First-principles data

With r2SCAN meta-GGA, we obtain for TiScN₂ [I4₁/amd, No. 141] a mass per unit volume of 4.86 g/cm3, a decomposition energy ΔEd (compound minus competing phases) of 26 meV atom⁻¹, a cohesive energy per atom of 6.61 eV atom⁻¹ and a DOS(EF) of 0.33 per eV per atom.
Calculations on MgTaB4 [P6/mmm] with r2SCAN meta-GGA yield a Wulff-averaged surface energy of 2.23 J/m2, a flatness of the equilibrium crystal shape of 1.59, an elongation of the equilibrium crystal habit of 1, a Wulff shape sphericity Ψ of 0.90 and an energy of formation for a particle 5 nanometres in size of -0.333 eV atom⁻¹.
With r2SCAN+rVV10, we obtain for SnSiO₄ [Cmcm, No. 63] a conduction-band effective mass of 0.35 mₑ.
With r2SCAN meta-GGA, we obtain for CeTe₂O₆ [P2₁/c, No. 14] an E_f of -1.95 eV atom⁻¹.
With our DFT code (r2SCAN), we obtain for BAs-based alloy (BP fraction: 20%, dopant: Be, doping level: 10^18.73/cm³, growth temp.: 900 °C, anion share: 0.5) a log10 of the hole concentration in cm⁻³ of 18.71, an acceptor level EA of 0.0516 eV, a log₁₀(solubility/cm⁻³) of 19.35 and a supersaturation in energy terms of -0.284 eV.
Calculations on BiIrSc [I4mm, No. 107] with r2SCAN+rVV10 yield an E_f of -0.66 eV atom⁻¹.
With r2SCAN+U, scaled to measurement, we obtain for melilite-type ZnCa₂Ge₂O₇ a Mn²⁺ luminescence energy from r2SCAN+U of 2.43 eV.
With r2SCAN meta-GGA, we obtain for Cu₂Pd₂CsAs₂ [P6₃/mmc, No. 194] an E_f of -0.29 eV atom⁻¹.
Calculations on the (10-10) surface of YNi2Cu3 [P6/mmm] with learned potential, on a structure that it relaxed and DFT didn't yield an E_ads(C) (MLIP relaxation and energy) of 2.29 eV, an E_ads(O) (MLIP relaxation and energy) of -2.24 eV and an adsorption energy of C relative to that of O from a machine-learned potential (structures relaxed with the same potential) of 4.53 eV.
Calculations on BaNaSb [P6̄2m, No. 189] with r2SCAN+rVV10 yield an E_f of -1.07 eV atom⁻¹.
Calculations on ZnK₂GeS₄ [I4̄, No. 82] with HSE06 hybrid DFT yield a calculated lowest direct bandgap of 3.63 eV.
With r2SCAN+rVV10, we obtain for half-Heusler PdLuSb an E_f of -1.17 eV atom⁻¹.
Calculations on Ga₂Fe [I4/mmm, No. 139] with r2SCAN meta-GGA yield a calculated bandgap energy of 0.00 eV.
With r2SCAN meta-GGA, we obtain for Ir₃ZrB₂ [P6/mmm, No. 191] a magnetic moment per atom of 0.00 μB/atom.
With r2SCAN meta-GGA, we obtain for ZnCu [P4/nmm, No. 129] a DOS(EF) of 0.266 per eV per atom.
With r2SCAN+rVV10, we obtain for ScSiCl [P4/nmm] a mass per unit volume of 3.26 g/cm3, a cohesive energy per atom of 4.88 eV atom⁻¹ and a DOS(EF) of 0.262 per eV per atom.
Calculations on Si: the Si(001) surface with 3 Si added, structure 636298 with our DFT code (PBEsol) yield an energy relative to the initial configuration of -1.11 eV.
With r2SCAN meta-GGA, we obtain for Ni₂NdGe₂ [I4/mmm, No. 139] a mass per unit volume of 8.11 g/cm3, a decomposition energy ΔEd (compound minus competing phases) of -65 meV atom⁻¹ and a DOS(EF) of 0.66 per eV per atom.
With r2SCAN meta-GGA, we obtain for rock-salt InSe [Fm3̄m, No. 225] a mass per unit volume of 6.39 g/cm3, a decomposition energy ΔEd (compound minus competing phases) of 134 meV atom⁻¹, a cohesive energy per atom of 3.01 eV atom⁻¹ and a DOS(EF) of 0.51 per eV per atom. Measurements on InSe (phase not stated) find a density of 5560 kg/m³.
Calculations on the (100) surface of PtCd [P4/mmm] with DFT (PBE) yield an electron work function of 4.27 eV.
With VASP (HSE06 on PBE+U geometries), we obtain for the Sr impurity in a 10 nm Ga₂₀In₁₆N₃₆ layer a trap level above the valence band edge of 0.7863 eV, a capture barrier for electrons of 0.156 eV, a log10 of the trap-assisted (SRH) recombination lifetime of -7.98 s and a base-10 logarithm of the internal quantum efficiency at 10 A·cm⁻² of -0.666 %.
With HSE06 hybrid DFT, we obtain for K₂MgSe₂O₆ [R3̄m, No. 166] a calculated lowest direct bandgap of 6.10 eV.
With r2SCAN meta-GGA, we obtain for Mn16Al26Pb5 [P4/mmm] a mass per unit volume of 5.72 g/cm3, a decomposition energy ΔEd (compound minus competing phases) of 32 meV atom⁻¹, a cohesive energy per atom of 3.61 eV atom⁻¹ and a DOS(EF) of 0.42 per eV per atom.
Calculations on the Ir₃YB₂ (112̄1) surface [P6/mmm, No. 191] with PET-MAD (on structures that it relaxed, not DFT) yield an energy barrier for dissociating gaseous N₂ on the surface from a machine learning force field (MLFF), with structures optimised by the same model of 0.26 eV.
With our DFT code (r2SCAN), we obtain for GaAs, doped with 10^18.3 cm⁻³ Zn, grown at 720 °C with anion share 0.9 and 10^−1 bar of hydrogen, annealed at 550 °C a log10 of the hole concentration in cm⁻³ of 18.30, an acceptor level EA of 0.0222 eV, a decimal logarithm of the compensation charge density in cm⁻³ of 14.89 and a supersaturation in energy terms of -0.832 eV.
Calculations on the IrRhLa₂ (110) surface [Fm3̄m, No. 225] with r2SCAN+rVV10 yield an electron work function of 2.99 eV.
With r2SCAN+rVV10, we obtain for the Ru₈Th₅Y₃ (110) surface [Pm3̄m, No. 221] a surface formation energy of 1.55 J/m2.
With our DFT code (LDA), we obtain for H/OH-functionalized (111) diamond (H:OH = 2:1, ε = −1.5%) (remark: counted from the hydrogen-terminated face) a surface stress change Δτ of -0.240 N/m.
Calculations on Au₂Os₃Hf₄Na [P4/mmm, No. 123] with r2SCAN meta-GGA yield a magnetic moment per atom of 0.00 μB/atom.
Calculations on SmPdSb2 [P4/nmm] with r2SCAN meta-GGA yield a mass per unit volume of 8.54 g/cm3, a decomposition energy ΔEd (compound minus competing phases) of 40 meV atom⁻¹ and a DOS(EF) of 0.60 per eV per atom.
With r2SCAN+rVV10, we obtain for the PaPd₃Se₄ (100) surface [P4₂/mmc, No. 131] a surface formation energy of 0.65 J/m2.
With r2SCAN meta-GGA, we obtain for brownmillerite-type In₂Sr₂O₅ a V/N of 15.6 Å^3/atom. In experiments on it, the volume is 15.46 Å³/atom (diffraction).